## La5Pt2 (C2/c), (001) surface, d_slab = 10.8 Å
WC results
work function Φ: 2.2 eV

## Zr2NiZn3, (10-10) film, about 9 Å thick (on the ordered crystal's own axes), with Hg for the outermost Zn
DFT-PBEsol results
work function Φ: 3.9 eV

## MnFeCoPd (P4mm)
DFT-HSE06 results
remark: doubtful: it includes the strain energy of another functional's geometry
ΔEf: -0.1 eV/atom

## CmO2 (Fm-3m), (111) surface, d_slab = 9.3 Å
DFT-r2SCAN results
remark: doubtful
calculated band gap: 0.0 eV

## Sc6ZnAl5 (Cmmm)
DFT-HSE06 results
remark: doubtful: it includes the strain energy of another functional's geometry
ΔEf: -0.5 eV/atom

## Sr2Cu2Zn (C2/m), Au_Cu center, sublattice concentration 1/14
DFT-HSE06 results
energy of substitution: -1.2 eV

## V2AgGa (P21/m)
DFT-r2SCAN results
Debye temperature from elastic constants: 365.4 K

## Co2AlSi2 (P-3m1), Zn_Al center, sublattice concentration 1/9
MS-B86bl results
remark: doubtful: it includes the strain energy of another functional's geometry
energy of substitution: 1.0 eV

## La2Ni (C2/m), (110) surface, d_slab = 3.5 Å
BLYP results
remark: doubtful: it includes the strain energy of another functional's geometry
surface energy σ: 0.8 J/m^2

## Co3Cu2Al8 (Cmmm), (110) surface, d_slab = 6.5 Å
DFT-r2SCAN results
work function Φ: 4.3 eV

## AgCu9 (Cmmm), (100) surface, 7.3 Å film
DFT-PBEsol results
surface energy σ: 1.7 J/m^2

## Nb4AgSnC2 (P-6m2), (11-20) surface, d_slab = 7.9 Å
DFT-r2SCAN results
surface energy σ: 2.1 J/m^2

## wolframite-type MgMoO4 (P2/c), P substituting for O (next to 1 Mg and 2 Mo), 12.5% P
DFT-HSE06 results
remark: doubtful
calculated maximum gap around the Fermi energy: 1.147 eV
lab value: MgMoO4 (C2/m): optical gap = 4.97 eV (the energy at which the edge's Urbach tails converge, from 100 to 500 K, by optical absorption, on a single crystal)

## FeCo4 (I4/m)
DFT-PBEsol results
volume per atom: 11 Å³ per atom

## LaIrPdSb2 (Cmme), Pb_Sb center (4-fold site), sublattice concentration 1/12
mBEEF results
remark: doubtful: it includes the strain energy of another functional's geometry
energy of substitution: 1.2 eV

## Hf6Zr2N (Fm-3m), (111) surface, d_slab = 15.4 Å
optB88-vdW results
density of electronic states g(E) within roughly 0.2 eV on either side of the Fermi level: 1.224 states/eV per atom

## HfCo2BSi (I4mm)
DFT-HSE06 results
volume per atom: 11 Å³ per atom

## Na5NpO6 (C2/m), neutral Na vacancy (site 2 of 3), 36-atom cell
TASK results
total spin moment per cell: 0.991 Bohr magnetons
largest atomic spin magnetic moment: 0.096 Bohr magnetons

## BaZnP2O7 (P-1), Sr_Ba center, sublattice concentration 1/4
DFT-r2SCAN results
energy of substitution: 0.2 eV

## CaPt7Sb2P2 (I4/mmm)
DFT-r2SCAN results
remark: doubtful: the average over energy may be far from the value at the Fermi level itself, and can even change the other way
density of electronic states g(E) within roughly 0.4 eV on either side of the Fermi level: 0.343 states/eV per atom

## chalcopyrite AgAlS2 (I-42d)
WC results
calculated maximum gap around the Fermi energy: 2.077 eV
calculated energy gap between occupied and unoccupied states: 2.077 eV
lab value: band gap = 3.19 eV (the energy of the direct band-edge exciton, at 300 K, by thermoreflectance spectroscopy, on a single crystal)

## Rb2LiAs (Cmcm), (010) surface, d_slab = 12.3 Å
PET-MAD-S 1.6+D3(BJ) (machine-learned potential) results
surface energy σ: 0.6 J/m^2

## Ni2Cu4Al9 (P-3m1)
AM05 results
density of electronic states g(E) within roughly 0.4 eV on either side of the Fermi level: 0.227 states/eV per atom

## Sc2SbS (R3m), neutral V_S center, 28-atom cell, μi = μi(pure element)
DFT-HSE06 results
remark: doubtful: it includes the strain energy of another functional's geometry
ΔEf: 4.7 eV

## CaNiSnGe2 (Fmm2)
PBEsol+DMFT results
largest long-lived d-shell local moment in the paramagnetic state: 0.035 Bohr magnetons
max. instantaneous d moment: 0.956 Bohr magnetons
quasiparticle mass enhancement factor m*/mb: 1.066

## Zr6InC (R-3), (11-20) surface, d_slab = 12.8 Å
DFT-r2SCAN results
work function Φ: 3.5 eV

## BiSb3Te3 (C2/m), Se substituting for Te (next to 3 Sb), 1 in 18
rVV10 results
length of lattice vector a: 7.672 Å
cell parameter along the b axis: 4.426 Å
cell length c: 28.39 Å
mean distance between the dopant and its 3 nearest neighbours: 2.901 Å
change in average atomic volume: -0.643 %

## Pb2Ti3O8 (C2/m), (110) surface, d_slab = 5.3 Å
DFT-HSE06 results
surface energy σ: 0.6 J/m^2

## Ta4NbC4 (I4/m)
PET-OMat-S (machine-learned potential) results
elastic tensor component C44: 142.0 GPa
ν_VRH: 0.256
longitudinal sound velocity vl (polycrystalline): 6.166 km/s
transverse sound velocity vt of the polycrystalline aggregate: 3.533 km/s
Debye temperature from elastic constants: 505.8 K

## Ag3PS4 (Pmn21), V substituting for P, 1 in 4
DFT-HSE06 results
calculated maximum gap around the Fermi energy: 1.853 eV
calculated energy gap between occupied and unoccupied states: 1.853 eV
lab value: undoped Ag3PS4 (Pmn21): band gap = 2.43 eV (powder, diffuse reflectance)

## Sn, (110) surface slab, ca. 8 Å thick, outermost tin exchanged for germanium
DFT-HSE06 results
calculated band gap: 0.0 eV

## Cs2U2O7 (C2/m), neutral V_O center (4-fold site), 33-atom cell, μi = μi(pure element)
DFT-r2SCAN results
remark: doubtful: it includes the strain energy of another functional's geometry
ΔEf: 3.9 eV